Computed values

ZrSnTe4 (P-3m1), indium-on-tin substitution, 1/4 substitution by DFT (LDA) (remark: doubtful: it includes the strain energy of another functional's geometry) → substitution energy E_sub -0.11 eV
Ca2NI (R-3m), neutral Ca vacancy, 28-atom cell by DFT (LDA) → total spin magnetic moment of the cell 0.006 μ_B, largest on-site spin moment 0.008 μ_B
wurtzite indium phosphide, neutral indium-on-phosphorus antisite defect, periodic cell with 36 atoms by DFT (PBE) → average outward displacement of the defect's nearest neighbors 0.178 angstrom, maximum host-atom displacement 0.218 angstrom
4H-Ag (P63/mmc), neutral Ag vacancy (site 1 of 2), 36-atom cell, from the pure elements by SCC-DFTB (tight binding) → defect formation enthalpy ΔH_f 1.31 eV
chalcopyrite zinc silicon arsenide (I-42d), neutral silicon monovacancy, biaxially strained by -1% in the (001) plane (ordered-cell indices), supercell of 32 atoms, chemical potentials of the pure elements by DFT (PBE) (remark: doubtful: it includes the strain energy of another functional's geometry) → defect formation enthalpy ΔH_f 2.56 eV
ordered Sc0.5Al0.5N (P4/mmm) by PBE0 → theoretical E_g 2.53 eV
Se (selenium) (Pm-3m) by DFT (r2SCAN) → mean atomic volume 22.2 Å³/atom; vs measured: Se (P21/c): volume = 30.28 Å³/atom (diffraction)
K3NaTeSO8 (P3m1) by revPBE+D3 (remark: doubtful: it includes the strain energy of another functional's geometry) → mixing enthalpy with respect to P-3m1 K3NaS2O8 and P-3m1 K3NaTe2O8 17.28 meV/atom
Bi2O2Se (bismuth oxyselenide) (I4/mmm), (1 0 1) face, d_slab = 11.1 Å by DFT (LDA) → ionization potential 4.84 eV; vs measured: Bi2O2Se (I4/mmm): ionisation energy = 5.1 eV (n-type, valence band level)
Cd3MnTe4 (Pmm2), I substituting for Te (next to 3 Cd and 1 Mn), 1 in 16 by DFT (PBEsol) (remark: doubtful) → total spin magnetic moment of the cell 0.086 μ_B, largest on-site spin moment 4.011 μ_B
cubic perovskite rubidium magnesium fluoride (Pm-3m), neutral magnesium monovacancy, periodic cell with 35 atoms by DFT (PBE) → average outward displacement of the defect's nearest neighbors 0.257 angstrom, maximum host-atom displacement 0.259 angstrom
ScMnAu4 (C2/m), (0 1 0) face, d_slab = 3.6 Å by MACE-MPA-0 (machine-learned potential) → surface energy per unit area 1.10 J/m^2
ZrSiS (zirconium silicon sulfide) (P4/nmm), (1 0 0) face, d_slab = 7.0 Å by DFT (PBEsol) → surface energy per unit area 1.72 J/m^2
LaCoSi (P4/nmm), (100) surface, 8.0 Å film by DFT (LDA) → work function 3.24 eV; vs measured: LaCoSi (P4/nmm): work function = 2.7 eV
2H-aluminum phosphide, (11-20) face, d_slab = 9.7 Å by PBE0@PBE → electron affinity (EA) 3.37 eV
ordered Hf0.5Zr0.5Cl4 (P2) by optB88-vdW (remark: doubtful) → hole effective mass (harmonic mean over directions) 1.895 m_0
GaAlO3 (R-3) by DFT (PBEsol) (remark: doubtful: it includes the strain energy of another functional's geometry) → formation energy from the elements -2.49 eV per atom
GaBAs2 (R3m) by HSE03 → theoretical E_g 0.75 eV
ordered Ge0.25Si0.75O2 (Cmmm) by HSE06@PBE → theoretical largest E_g near the Fermi energy 5.937 eV, theoretical energy gap between occupied and unoccupied states 5.937 eV
alpha-LiSiNO, neutral oxygen self-interstitial, periodic cell with 32 atoms by HSE06@PBE → theoretical largest E_g near the Fermi energy 6.482 eV, theoretical energy gap between occupied and unoccupied states 6.482 eV
As3PNb4O16 (P1) by SevenNet-0 (machine-learned potential) → formation energy from the elements -2.01 eV per atom
Cu2Al3 (P-3m1), neutral H interstitial, 30-atom cell, Al-rich by DFT (PBE) → defect formation enthalpy ΔH_f 0.81 eV
ZrTiN2Cl2 (P2/m), sheet, 1 layer by DFT (r2SCAN) → electron affinity (EA) 5.54 eV
ordered HfSnS3.5Te0.5 (Cm), scandium-on-hafnium substitution, 1/4 substitution by WC (remark: doubtful: it includes the strain energy of another functional's geometry) → substitution energy E_sub 0.12 eV
C (Fd-3m), (111) surface, 12.3 Å film, hydrogen-capped by RPBE → electron affinity (EA) 0.85 eV
Ta7TiC8 (Pmmm), tungsten-on-tantalum substitution (site 3 of 4), doped with 14.3% tungsten by DFT (PBE) → unit-cell edge length a 3.142 angstrom, b 4.455 angstrom, c-axis lattice parameter 12.59 angstrom, average bond length at the dopant site (6 nearest neighbors) 2.220 angstrom, ΔV/V (per-atom volumes) -0.880 %
ordered PbSi1.5Ge2.5 (Cm) by DFT (PBE) → DOS within ~0.4 eV of E_F 0.134 states/eV per atom
Mo6TlSe8 (R-3) by SCAN → DOS within ~0.4 eV of E_F 0.437 states/eV per atom
Ge3N4 (germanium nitride) (I-43d), neutral germanium monovacancy, periodic cell with 28 atoms by DFT (PBEsol) (remark: doubtful) → largest on-site spin moment 0.475 μ_B
orthorhombic lanthanum dititanate (Cmc2_1), neutral lanthanum monovacancy (7-fold site), 44-site supercell, all Δμ = 0 relative to the elemental phases by r2SCAN+D3(BJ)-ATM (remark: doubtful: it includes the strain energy of another functional's geometry) → defect formation enthalpy ΔH_f 14.10 eV
tetragonal zirconium dioxide, (1 0 0) face, d_slab = 9.0 Å by DFT (PBEsol) → ⟨d_NN⟩ 2.056 angstrom, distance between the top and bottom atomic planes of the slab 7.306 angstrom, minimum atomic pair distance r_min 2.015 angstrom
FeCo3, (001)-oriented slab, around 8 Å thick, {111} surface in the parent cubic setting, substitutional Mn on the outermost Fe sites by DFT (PBEsol) → ⟨d_NN⟩ 2.432 angstrom, thickness t measured between outermost atomic centres 6.201 angstrom, distance from a substituent to the closest unsubstituted atom of the slab 2.459 angstrom